Computed values

compound, symmetry, functional, average volume per atom [A^3/atom], experiment
Ra₅Hg₃Sb, Cmmm, r²SCAN+D4, 42, -
SrLa12Sn2TcO24, R3, r2SCAN meta-GGA, 17, -
MnFe3Pt5, Cm, r2SCAN meta-GGA, 14, -
Ba3Ga3Sn2SbO14, P321, r2SCAN meta-GGA, 15, -
RhPt₂Sn₄, R3̄m, r2SCAN meta-GGA, 21, -
HgIn₆Te₄, P1̄, r²SCAN+rVV10, 30, -
X1-Tm₂SiO₅, -, r2SCAN meta-GGA, 12, volume 12.20 Å³/atom (diffraction)
BeGaSiN₃, P2₁, HSE06 hybrid DFT, 9, -
CuAu-ordered GaAlAs2, P-4m2, r²SCAN+rVV10, 23, -
Mg₄Co₂Rh₅P₆, I4/mmm, r2SCAN meta-GGA, 14, -
BaSrPb2O6, Pmn21, r2SCAN meta-GGA, 15, -
CsLa4As2Te3, R-3m, r2SCAN meta-GGA, 36, -
PoO₂, Pbca, r2SCAN meta-GGA, 15, PoO2 (Fm-3m): volume 15.33 Å³/atom (diffraction)
HgTiO₃, R3̄, r2SCAN meta-GGA, 12, -
Cd29In2Se24S8, P-42m, r²SCAN+rVV10, 28, -
W₂Co₃Ru₃, P6̄m2, r2SCAN meta-GGA, 13, -
W₅Al₈, I4/m, r2SCAN meta-GGA, 15, -
PdAl₂, Fm3̄m, r2SCAN meta-GGA, 17, -
Mg₆ScZr₅N₁₂, I4̄m2, r2SCAN meta-GGA, 11, -
Hf6Ga3Ge5Si2Te2, I-4m2, r²SCAN+rVV10, 19, -
Ti₇B₁₂Sb₂, P6̄m2, r2SCAN meta-GGA, 11, -
Ti₂WO₇, P2₁/m, r²SCAN+rVV10, 12, -
Bi4ZnO9, P2/c, r2SCAN meta-GGA, 14, -
TbNi₂Si₃, I4/mmm, r2SCAN meta-GGA, 15, -